{"compound": "Ba6S8Sn", "space_group": "Fm-3m", "method": "TM", "volume per atom [Å³/atom]": 33}
{"compound": "HfNbO4", "space_group": "I-4m2", "method": "DFT-PBEsol", "volume per atom [Å³/atom]": 13}
{"compound": "NbO6Pb2Ti", "space_group": "P4/mmm", "method": "SCAN+rVV10", "volume per atom [Å³/atom]": 13}
{"compound": "γ-CuTi-type AgTi", "experimental value": "AgTi (P4/mmm): volume = 17.17 Å³/atom (diffraction)", "method": "DFT-HSE06", "volume per atom [Å³/atom]": 17}
{"compound": "Cu2GeSiY", "space_group": "I4mm", "method": "DFT-HSE06", "volume per atom [Å³/atom]": 16}
{"compound": "AlCdNaSSe3Zn", "space_group": "P1", "method": "DFT-PBEsol", "volume per atom [Å³/atom]": 25}
{"compound": "Au3NaSe4Zr", "space_group": "P-43m", "method": "PET-OMat-S+D3(BJ) (machine-learned potential)", "volume per atom [Å³/atom]": 26}
{"compound": "Sb2Se2Te", "space_group": "R-3m", "system": "-1% uniaxial strain along [11-20]", "experimental value": "unstrained Sb2Se2Te (R3m): volume = 28.79 Å³/atom (diffraction)", "method": "HSE06+D3(BJ)", "volume per atom [Å³/atom]": 27}
{"compound": "tetragonal MoO6Sr2Zn", "experimental value": "volume = 12.46 Å³/atom (diffraction)", "method": "DFT-r2SCAN", "volume per atom [Å³/atom]": 12}
{"compound": "FeLaMnPb2", "space_group": "I-4m2", "method": "DFT-PBEsol", "remark": "not the ground state", "volume per atom [Å³/atom]": 23}
{"compound": "Ni2Sb2Sr", "space_group": "P-3m1", "method": "HSE12s", "volume per atom [Å³/atom]": 23}
{"compound": "Cu3Si", "space_group": "Pm-3m", "method": "WC", "volume per atom [Å³/atom]": 12}
{"compound": "Cl4Fr5H", "space_group": "I4/m", "method": "mBEEF", "volume per atom [Å³/atom]": 45}
{"compound": "ordered Cs0.5Rb2.5AuBr2", "space_group": "C2/m", "system": "-1.5% biaxial strain in the (001) plane", "method": "DFT-r2SCAN", "volume per atom [Å³/atom]": 42}
{"compound": "MgZnSSe", "space_group": "Pmm2", "system": "+1% biaxial strain in the (001) plane", "method": "MS0", "volume per atom [Å³/atom]": 23}
{"compound": "Ca3PBr3", "space_group": "Pm-3m", "system": "-0.5% uniaxial strain along [001]", "method": "DFT-PBEsol", "volume per atom [Å³/atom]": 28}